Q: What does r²SCAN give for Na2CdCrF7 [Ima2]?
A: The magnetic moment per atom is 0.27 μB/atom.

Task: estimate the PET-OMat-S+D3(BJ) (machine-learned potential) result for ferroelectric lithium metaniobate (+0.8% uniaxial strain along [0001]).
Answer: average volume per atom 10.8 Å³ per atom
In the lab, unstrained LiNbO3 (R3c) shows a volume of 10.62 Å³/atom (293 K, diffraction).